{"formula": "zinc blende Sn0.5Ge0.5", "case": "aluminum-on-tin substitution, 1 in 16", "xc": "DFT-r2SCAN", "remark": "doubtful: it includes the strain energy of another functional's geometry", "substitution energy [eV]": 0.01}
{"formula": "Hf2Sn2S3Se5", "sg": "Pm, No. 6", "case": "neutral missing sulfur atom (site 2 of 3), 24-atom cell, from the pure elements", "xc": "DFT-r2SCAN", "remark": "doubtful: it includes the strain energy of another functional's geometry", "energy of formation [eV]": 1.87}
{"formula": "BC8 elemental silicon", "xc": "DFT-PBE", "cell length a [angstrom]": 6.660, "expt.": "a = 6.628 Å (polycrystal, X-ray diffraction)"}
{"formula": "SrPbTiSnO6", "sg": "F-43m, No. 216", "xc": "revPBE", "CBM effective mass [m_0]": 0.42}
{"formula": "InGa4AlSb6", "sg": "R3, No. 146", "case": "neutral missing antimony atom (next to 4 Ga), 24-atom cell, from the pure elements", "xc": "SevenNet-l3i5 (machine-learned potential)", "energy of formation [eV]": 2.15}
{"formula": "ordered Hf0.5Ti0.5S2", "case": "neutral antisite hafnium on the titanium sublattice in a sheet, 36-atom cell", "xc": "DFT-PBE", "ionization potential [eV]": 6.13}
{"formula": "Bi2Sb2S3Te2Se", "sg": "Cm, No. 8", "xc": "HSE06@PBE", "computed smallest direct gap [eV]": 0.868}
{"formula": "AuCu3-type LuGa3", "case": "(111) surface, 12.2 Å film", "xc": "DFT-PBEsol", "work function φ [eV]": 4.15}
{"formula": "PtCu2Al2", "sg": "C2/m", "case": "(001) surface, 17.8 Å film", "xc": "DFT-PBEsol", "density of states within about 0.2 eV of the Fermi energy [states/eV per atom]": 0.306}
{"formula": "Hg2ZnTe3", "sg": "C2, No. 5", "case": "neutral interstitial lithium, 24-atom cell", "xc": "DFT-PBEsol", "computed E_gap (HOMO-LUMO) [eV]": 0.000}
{"formula": "Ti3MoSi4", "sg": "Pm, No. 6", "xc": "DFT-r2SCAN", "density of states within about 0.4 eV of the Fermi energy [states/eV per atom]": 0.541}
{"formula": "carbon", "sg": "R-3m, No. 166", "case": "isolated sheet, 2 layers", "xc": "rev-vdW-DF2", "mean distance to the closest neighbouring atom [angstrom]": 1.423, "thickness t measured between outermost atomic centres [angstrom]": 3.579, "mean interlayer d-spacing [angstrom]": 3.579}
{"formula": "gallium monotelluride", "case": "bismuth-on-tellurium substitution in a sheet, 1 in 18", "xc": "DFT-HSE06", "computed largest energy gap near the Fermi level [eV]": 1.640, "computed E_gap (HOMO-LUMO) [eV]": 0.354, "highest spin moment of any atom [μB]": 0.182}
{"formula": "ordered Si0.5Ge0.5", "sg": "C2/m, No. 12", "case": "nitrogen-on-germanium substitution, under -1% of biaxial strain in the (11-20) plane ({110} on the underlying cubic axes), 25% N", "xc": "DFT-PBEsol", "remark": "doubtful", "average bond length at the dopant site (4 nearest neighbors) [angstrom]": 2.140, "lattice volume change on a per-atom basis [%]": -3.165}
{"formula": "InAlNSb", "sg": "R3m, No. 160", "xc": "DFT-PBEsol", "remark": "doubtful", "average v_F [10⁵ m/s]": 4.076}
{"formula": "S phase (MgCuAl2)", "case": "(001) surface, 7.0 Å film", "xc": "DFT-PBEsol", "mean distance to the closest neighbouring atom [angstrom]": 2.480, "separation of the film's two opposite outermost atomic planes [angstrom]": 6.046, "shortest interatomic distance [angstrom]": 2.413}